DFT results

V5CrRu2 (I4/mmm) by DFT-r2SCAN → principal component of the electric field gradient at the chromium site 2.61 ×10²¹ V/m², asymmetry parameter of the electric field gradient at Cr 0.00, Cr quadrupolar coupling magnitude 9.46 MHz, highest ν$_{NQR}$(Cr) 4.73 MHz, principal component of the electric field gradient at the ruthenium site -2.74 ×10²¹ V/m², asymmetry parameter of the electric field gradient at Ru 0.00
Nb$_{2}$TaZn (P4mm) by DFT-r2SCAN → interband ε$_{2}$ at 3 eV 22, interband ε$_{2}$ at 5 eV 13
AlSi$_{2}$Zr$_{2}$ (C2/c) by DFT-r2SCAN → minimum Si–Si interatomic distance 2.40 angstrom, shortest Al–Si bond length 2.50 angstrom, shortest Zr–Si bond length 2.81 angstrom
VCo4Ge2 (R-3m) by DFT-r2SCAN → shortest Co–Ge bond length 2.35 angstrom, shortest V–Co bond length 2.39 angstrom
SrAuScS3 (P21/m) by DFT-r2SCAN → ħω_p 0.29 eV, rms Fermi velocity ⟨v_F²⟩^(1/2) 2.36 ×10⁵ m/s, min. plasma freq. 0.05 eV, ω$_{p}$,max 0.46 eV, resistivity scaling figure of merit ρλ for the best axis 689 ×10⁻¹⁶ Ω m²
hexagonal BiNa$_{3}$ (P6$_{3}$/mmc) by GW (G₀W₀@HSE06) → theoretical direct gap E$_{g}$^dir 0.55 eV, Z(VBM) 0.68, quasiparticle weight at the conduction band minimum 0.71; vs measured: BiNa3 (6-layer polytype, P63/mmc): band gap = 0.07 eV (film, 3 layers, 4.5 K, scanning tunnelling spectroscopy)
C$_{14}$H$_{14}$CdO$_{8}$ (P$\bar{1}$) by r2SCAN+rVV10 shifted to the HSE06 gap → RI at 589 nm (vibration direction 38° from b) 1.55, RI at 589 nm (along a) 1.89, 589 nm refractive index for polarization 30° off the c-axis 2.09
LiRa2AmO6 (Fm-3m) by DFT-HSE06 → theoretical E$_{gap}$ 2.09 eV
Ir$_{6}$MnZn (P4/mmm) by DFT-r2SCAN → theoretical E$_{gap}$ 0.00 eV
S$_{2}$SmTl (R$\bar{3}$m) by r2SCAN+rVV10 → in-plane (ab) electron effective mass 0.59 m_0, electron effective mass along [001] 9.0 m_0
RbHS2O7 (P21/c) by DFT-r2SCAN → effective electron mass at 8° to the [10$\bar{1}$] direction 0.54 m_0, electron mass transverse to that direction 0.72 m_0
Mn$_{2}$Rh (Cmcm) by DFT-r2SCAN → average Bader charge of Mn 0.51 e, average Bader charge of Rh -1.01 e
ordered NaBr$_{0.8}$Cl$_{0.2}$ (Immm) by DFT-HSE06 → theoretical direct gap E$_{g}$^dir 5.54 eV, theoretical SOC-corrected band gap 5.40 eV, theoretical smallest direct gap including spin–orbit coupling (SOC) 5.40 eV
C$_{6}$H$_{4}$O$_{2}$NCl (P$\bar{1}$) by r2SCAN+rVV10 → atomic volume 10.6 A^3/atom; vs measured: volume = 11.04 Å³/atom (90 K, diffraction)
FrH$_{4}$Rb$_{3}$ (I4/mmm) by r2SCAN+rVV10 → in-plane (ab) electron effective mass 0.50 m_0, electron effective mass along [001] 0.49 m_0
Mg$_{8}$Rh (I4/mmm) by DFT-r2SCAN → average Bader volume of Mg 13.2 Å^3, average Bader volume of Rh 62.7 Å^3